First-principles data

| Formula | Space group | Case | Functional | Remark | Result | observed |
|---|---|---|---|---|---|---|
| C | Fd-3m, no. 227 | under uniaxial strain of -1.5% in the [110] direction, other dimensions fixed | AM05 | - | computed band gap 3.93 eV | unstrained C (diamond, Fd-3m): band gap = 5.3 eV (300 K) |
| AgCu2VSe4 | P-42m, no. 111 | - | TM | - | CBM effective mass 1.85 mₑ | - |
| LiZnP | P63mc, no. 186 | - | DFT-r2SCAN | - | atomic volume 14.9 Å³/atom | LiZnP (F-43m): volume = 16.08 Å³/atom (diffraction) |
| MgYPd4 | F-43m, no. 216 | - | PET-OMat-S (machine-learned potential) | without LO-TO splitting | highest phonon wavenumber at q = 0 (without LO–TO splitting) 283 cm⁻¹ | - |
| La6As2Se3S | C2 | on the lattice of La6P2Se3S | DFT-PBEsol | without LO-TO splitting | highest phonon wavenumber at q = 0 (without LO–TO splitting) 240 cm⁻¹ | - |
| Rb2NaInCl4 | P2/m, no. 10 | - | PET-MAD-S 1.6 (machine-learned potential) | - | ΔEf -1.84 eV/atom | - |
| TiAgAl2 | Fm-3m, no. 225 | - | DFT-PBEsol | - | single-crystal elastic constant C44 49.44 GPa; Hill-averaged Poisson ratio 0.369; longitudinal sound velocity vl (polycrystalline) 5.230 km s⁻¹; aggregate shear-wave velocity VS 2.380 km s⁻¹; Debye temperature derived from elastic moduli 318.2 K | - |
| Nb2PtPd | I4/mmm | - | DFT-PBEsol | - | density of states N(E) averaged over approximately EF ± 0.2 eV 0.691 states/eV per atom; average band velocity magnitude at EF 5.522 10⁵ m/s; isotropic shear modulus μ (Hill approximation) 105.1 GPa; Young's modulus (Voigt–Reuss–Hill average) 274.3 GPa; single-crystal elastic constant C11 300.3 GPa; single-crystal elastic constant C12 220.6 GPa | - |
| W3MoS8 | Pmm2, no. 25 | - | MN15 | - | computed band gap 2.77 eV | Mo0.25W0.75S2 (alloy, P63/mmc): band gap = 2.27 eV (1 layer, 300 K, scanning tunnelling spectroscopy) |
| Ti2NiPt | P4mm, no. 99 | - | DFT-HSE06 | without LO-TO splitting | highest phonon wavenumber at q = 0 (without LO–TO splitting) 273 cm⁻¹ | - |
| Hf4PdAl | I422 | - | DFT-PBEsol | - | wavenumber of the lowest-lying optical phonon at the Brillouin zone centre (negative if imaginary) 61.78 cm⁻¹ | - |
| Ga4AlP2Sb3 | Cm, no. 8 | - | DFT-HSE06 | - | computed band gap 1.13 eV | - |
| ZrSnS2Se2 | P-3m1, no. 164 | - | BEEF-vdW | doubtful: the gap is so narrow that the bands may be inverted | hole effective mass (harmonic mean over directions) 0.277 mₑ | - |
| TiRhAl2 | P4mm, no. 99 | - | DFT-PBEsol | - | ΔEf -0.59 eV/atom | - |
| RuCo2Ag | P3m1, no. 156 | at p = 6 GPa | optB86b-vdW | - | density of states N(E) averaged over approximately EF ± 0.2 eV 0.928 states/eV per atom; average band velocity magnitude at EF 3.215 10⁵ m/s; spin polarization around the Fermi energy -3.64 %; largest single-site spin moment (m_max) 1.642 Bohr magnetons | - |
| Al2PAs | P-4m2 | at 2 GPa | PBE0-1/3 | - | computed band gap 3.00 eV | - |
| Cs3F2I | P-3m1, no. 164 | - | WC | - | ΔEf -2.28 eV/atom | - |
| Ga2BAs2Sb | Imm2, no. 44 | - | DFT-PBEsol | - | CBM effective mass 0.16 mₑ | - |
| FeAu2Cu | P4/mmm, no. 123 | - | DFT-HSE06 | - | density of states N(E) averaged over approximately EF ± 0.2 eV 0.311 states/eV per atom; spin polarization around the Fermi energy -21.71 %; largest single-site spin moment (m_max) 3.447 Bohr magnetons | - |
| IrAg7 | Fm-3m, no. 225 | - | DFT-PBEsol | without LO-TO splitting | highest phonon wavenumber at q = 0 (without LO–TO splitting) 195 cm⁻¹ | - |
| BaCdSn | P63/mmc | - | DFT-HSE06 | - | atomic volume 34.5 Å³/atom | - |
| FrBaF3 | R3c, no. 161 | - | DFT-PBEsol | - | one-third of the trace of the high-frequency dielectric tensor 2.403; orientationally averaged refractive index in the long-wavelength limit 1.550; extraordinary minus ordinary refractive index -0.010 | - |
| Sr2PtO4 | Cmmm, no. 65 | - | DFT-PBEsol | - | hole effective mass (harmonic mean over directions) 1.408 mₑ; isotropic shear modulus μ (Hill approximation) 44.18 GPa; Young's modulus (Voigt–Reuss–Hill average) 115.2 GPa; Hill-averaged Poisson ratio 0.304; longitudinal sound velocity vl (polycrystalline) 5.013 km s⁻¹ | - |
| TaF4 | I4/mmm, no. 139 | - | HSE06+D3(BJ) | - | computed band gap 0.00 eV | - |
| AgTe2 | C2/c, no. 15 | - | PET-OMat-S (machine-learned potential) | - | ΔEf -0.02 eV/atom | - |
| ScAlWO6 | P-31c, no. 163 | - | MACE-MPA-0 (machine-learned potential) | without LO-TO splitting | highest phonon wavenumber at q = 0 (without LO–TO splitting) 786 cm⁻¹ | - |
| Ba2Mg2SeS3 | Pmm2, no. 25 | - | PET-OMat-S+D3(BJ) (machine-learned potential) | - | atomic volume 25.7 Å³/atom | - |
| Sc2InN3 | Immm, no. 71 | ε_biax = +0.8% in the (010) plane | DFT-HSE06 | - | computed band gap 2.24 eV | - |
| AlB2N3 | P63mc, no. 186 | at p = 8 GPa | DD-r2SCANH | - | computed band gap 5.97 eV | - |
| SrCa2N2 | P-3m1 | - | DFT-PBEsol | without LO-TO splitting | highest phonon wavenumber at q = 0 (without LO–TO splitting) 395 cm⁻¹ | - |
| RuBr3 | C2/m, no. 12 | - | r2SCAN+rVV10 | - | atomic volume 25.8 Å³/atom | RuBr3 (P63/mcm): volume = 26.69 Å³/atom (293 K, diffraction) |
| RhSn2 | Fm-3m, no. 225 | - | DFT-PBEsol | - | ΔEf -0.45 eV/atom | - |